Computed values

Compound	Space group	Case	Theory	Volume [Å³ per atom]	measured
hexagonal Fe₅Co	P6̄2m, no. 189	-	HISS	9.8	-
chalcopyrite ZnGeSb₂	I4̄2d, no. 122	-	LDA	27.3	-
orthorhombic Rh₂Sn₃Pb	Fmm2, no. 42	external pressure of 6 GPa	PET-MAD-S 1.6 (machine-learned potential)	19.3	-
tetragonal Mo₂IrSi₃	P4/mmm, no. 123	+2% biaxial strain parallel to (110)	HSE06	13.6	-
rocksalt scandium monoarsenide	-	-	r²SCAN	20.6	volume 20.39 Å³/atom (diffraction)
hexagonal Ru₅Cu	P6̄m2, no. 187	-	GGA-PBEsol	13.1	-
monoclinic SnHg₂TeSSe	P2₁, no. 4	external pressure of 1 GPa	GGA-PBEsol	27.6	-
CrB-type niobium monoboride	-	+1.6% biaxial strain parallel to (001)	SevenNet-0 (machine-learned potential)	11.7	unstrained NbB (Cmcm): volume 11.39 Å³/atom (diffraction)
trigonal GaB₂P₃	P3m1, no. 156	-	LAK	14.7	-
tetragonal ordered AlAs₀.₂₅Sb₀.₇₅	I4̄2m, no. 121	-	CAM-B3LYP+SOC	27.5	-
orthorhombic ordered CdSe₀.₇₅Te₀.₂₅	Cmmm, no. 65	-	SevenNet-l3i5 (machine-learned potential)	25.0	-
rhombohedral ordered HgS₀.₂₅Se₀.₅Te₀.₂₅	R3m, no. 160	-	r²SCAN	30.1	-